Simulation summary

| crystal | symmetry | method | calculated band gap [eV] | lab value |
|---|---|---|---|---|
| Tl4PbSe3 | I4/mcm | r²SCAN | 0.19 | Tl4PbSe3 (tetragonal, P4/ncc): band gap = 0.34 eV (single crystal, ellipsometry / UV-vis diffuse reflectance) |